Cd₃SeTe₂ (Imm2), +1.5% (001) biaxial strain by PBEsol => lattice constant a 4.570 Å, lattice constant b 13.70 Å, lattice constant c 6.206 Å, density 5.739 g/cm³, mean distance to the nearest neighbour 2.706 Å, shortest distance from Se to its first shell of neighbours 2.648 Å
InGaAlN₃ (P3m1) by PBE => lattice constant a 3.299 Å, lattice constant c 16.24 Å, density 5.500 g/cm³, mean distance to the nearest neighbour 1.965 Å
EuZnP (P6₃/mmc) by PBE+U => lattice constant a 4.182 Å, lattice constant c 17.41 Å
ordered Sn₀.₅Ge₀.₅Si₂N₄ (Pm), -2.4% [100] uniaxial strain by PBE => lattice constant a 7.696 Å, lattice constant b 3.043 Å, lattice constant c 7.972 Å, density 4.203 g/cm³, mean distance to the nearest neighbour 1.767 Å, shortest distance from Sn to its first shell of neighbours 1.960 Å
ordered Cd₀.₇₅Hg₀.₂₅Te (Pm) by PBEsol => lattice constant a 7.507 Å, lattice constant b 4.584 Å, lattice constant c 7.913 Å, density 6.392 g/cm³, mean distance to the nearest neighbour 2.803 Å, β of the conventional cell 90.00 °
NiPt (P3m1), ferromagnetic (112̄0) planes stacked antiferromagnetically by PBE => lattice constant a 2.712 Å, lattice constant c 12.80 Å, density 15.55 g/cm³, mean distance to the nearest neighbour 2.561 Å
Mo₄Cr₄CN₇ (P3m1), +1.6% (0001) biaxial strain by PBE (remark: doubtful) => lattice constant a 2.829 Å, lattice constant c 21.61 Å, density 7.782 g/cm³, mean distance to the nearest neighbour 2.095 Å, shortest distance from Cr to its first shell of neighbours 2.052 Å, longest distance from Cr to its first shell of neighbours 2.077 Å
ordered Sc₀.₅Ga₀.₂₅Al₀.₂₅N (Cm), -1.5% (001) biaxial strain by PBE => lattice constant a 10.07 Å, lattice constant b 3.038 Å, lattice constant c 5.421 Å, density 4.911 g/cm³, mean distance to the nearest neighbour 2.100 Å, shortest distance from N to its first shell of neighbours 2.053 Å
Ta₃CN₂ (Amm2) by r2SCAN => lattice constant a 2.927 Å, lattice constant b 9.197 Å, lattice constant c 5.202 Å, density 13.82 g/cm³, mean distance to the nearest neighbour 2.094 Å
Hf₂WTiO₈ (Pm) by PBEsol => lattice constant a 4.771 Å, lattice constant b 3.071 Å, lattice constant c 9.517 Å, density 8.534 g/cm³, mean distance to the nearest neighbour 1.994 Å, β of the conventional cell 90.51 °
ordered W₀.₅Mo₀.₅ (Cmmm) by PBEsol => lattice constant a 3.143 Å, lattice constant b 4.456 Å, lattice constant c 4.431 Å, density 14.97 g/cm³, mean distance to the nearest neighbour 2.716 Å
Rh₃Ni₂B₄ (P6₃/mmc) by PBE => lattice constant a 3.332 Å, lattice constant c 18.96 Å
Cs₃Co₂F₉ (P6₃/mmc) by PBE+U => lattice constant a 6.420 Å, lattice constant c 15.07 Å
Ba₂TiRuO₆ (P4/mmm) by PBE => lattice constant a 4.019 Å, lattice constant c 8.118 Å, density 6.581 g/cm³, mean distance to the nearest neighbour 2.172 Å, shortest distance from Ba to its first shell of neighbours 2.842 Å, longest distance from Ba to its first shell of neighbours 2.867 Å
Ba₂Pt₅Pd₅ (Cmmm), -2.25% (001) biaxial strain by PBEsol => lattice constant a 5.301 Å, lattice constant b 9.242 Å, lattice constant c 8.898 Å, density 13.58 g/cm³, mean distance to the nearest neighbour 2.738 Å, strain normal to the (001) plane 1.706 %
ordered Mg₀.₅Cd₀.₅C₆ (P6/mmm), at a pressure of 20 GPa by PBEsol => lattice constant a 4.241 Å, lattice constant c 8.160 Å, density 3.670 g/cm³, mean distance to the nearest neighbour 1.556 Å, shortest distance from Mg to its first shell of neighbours 2.245 Å, longest distance from Mg to its first shell of neighbours 2.245 Å
Ge2As2Te5 (P-3m1) by rev-vdW-DF2 => lattice constant a 4.149 Å, lattice constant c 16.68 Å, density 6.232 g/cm³, mean distance to the nearest neighbour 2.915 Å, shortest distance from Te to its first shell of neighbours 2.857 Å, longest distance from Te to its first shell of neighbours 3.028 Å; vs experiment: a = 4.084, c = 17.01 Å (trigonal), density = 6.3 g/cm³ (trigonal, X-ray density)
Mg2Ni2OF6 (Fd-3m) by PBE+U => lattice constant a 9.953 Å
TiNbGe₂Si₂ (C2) by PBEsol => lattice constant a 4.878 Å, lattice constant b 8.428 Å, lattice constant c 4.986 Å, density 6.355 g/cm³, mean distance to the nearest neighbour 2.578 Å, β of the conventional cell 119.3 °
2H-Si₀.₅Ge₀.₅, +2% [11̄00] uniaxial strain by PBE => lattice constant a 3.999 Å, lattice constant c 6.496 Å, density 3.764 g/cm³, mean distance to the nearest neighbour 2.427 Å, shortest distance from Si to its first shell of neighbours 2.427 Å, longest distance from Si to its first shell of neighbours 2.445 Å
wurtzite AlN (P63mc), -0.75% biaxial strain in the (0001) plane by r2SCAN => lattice constant a 3.083 Å, lattice constant c 4.999 Å, density 3.308 g/cm³, mean distance to the nearest neighbour 1.879 Å, shortest distance from N to its first shell of neighbours 1.879 Å, longest distance from N to its first shell of neighbours 1.898 Å; vs experiment: unstrained AlN (P63mc): a = 3.111, c = 4.98 Å, density = 3.257 g/cm³
YTaP₂Cl₂ (R3̄m), at a pressure of 6 GPa by PBE => lattice constant a 4.770 Å, lattice constant c 17.41 Å, density 5.847 g/cm³, mean distance to the nearest neighbour 2.573 Å, mean distance from the Y site to its 8 nearest neighbours 2.809 Å
In3GaN4 (P3m1), -1% biaxial strain in the (0001) plane by PBEsol => lattice constant a 3.413 Å, lattice constant c 22.64 Å, density 6.837 g/cm³, mean distance to the nearest neighbour 2.064 Å, shortest distance from Ga to its first shell of neighbours 1.925 Å, longest distance from Ga to its first shell of neighbours 2.051 Å
ordered Sn₀.₄Ge₀.₆S₀.₂Se₀.₈ (Cm), -1% (001) biaxial strain by r2SCAN => lattice constant a 12.58 Å, lattice constant b 5.754 Å, lattice constant c 9.011 Å, density 5.409 g/cm³, mean distance to the nearest neighbour 2.582 Å, shortest distance from Ge to its first shell of neighbours 2.433 Å
Ni, spin polarisation off by PBE => lattice constant a 3.510 Å, density 9.014 g/cm³, mean distance to the nearest neighbour 2.482 Å; vs experiment: Ni (Fm-3m): density = 8.9 g/cm³ (fibre); Ni (cubic, Fm-3m): a = 3.52 Å (300 K)
CaMnSi (P4/nmm), +0.75% [001] uniaxial strain by PBE => lattice constant a 3.936 Å, lattice constant c 7.798 Å, density 3.384 g/cm³, mean distance to the nearest neighbour 2.602 Å, shortest distance from Mn to its first shell of neighbours 2.394 Å, longest distance from Mn to its first shell of neighbours 2.394 Å; vs experiment: unstrained CaMnSi (P4/nmm): a = 4.181, c = 7.143 Å (diffraction)
MnFeNi₂ (Pmmm) by PBEsol => lattice constant a 2.477 Å, lattice constant b 3.534 Å, lattice constant c 4.949 Å, density 8.745 g/cm³, mean distance to the nearest neighbour 2.458 Å, shortest distance from Fe to its first shell of neighbours 2.475 Å
MgGeN₂ (P3m1) by PBEsol => lattice constant a 3.210 Å, lattice constant c 5.372 Å, density 4.328 g/cm³, mean distance to the nearest neighbour 1.876 Å; vs experiment: MgGeN2 (Pna21): density = 4.41 g/cm³ (X-ray density, X-ray powder diffraction)
AuVO₄ (C2/c) by PBE+U => lattice constant a 9.038 Å, lattice constant b 5.136 Å, lattice constant c 9.119 Å, β of the conventional cell 90.40 °
ScNbO4 (Cmc21) by PBE => lattice constant a 3.698 Å, lattice constant b 16.15 Å, lattice constant c 5.249 Å, density 4.277 g/cm³, mean distance to the nearest neighbour 1.943 Å
hexagonal BaZrSe3 (P63/mmc) by PBE => lattice constant a 7.221 Å, lattice constant c 6.421 Å, density 5.332 g/cm³, mean distance to the nearest neighbour 2.877 Å
BN, freestanding sheet by PBEsol => lattice constant a 2.505 Å, mean distance to the nearest neighbour 1.446 Å, height between the outermost atoms 0.000 Å, shortest distance from B to its first shell of neighbours 1.446 Å, longest distance from B to its first shell of neighbours 1.446 Å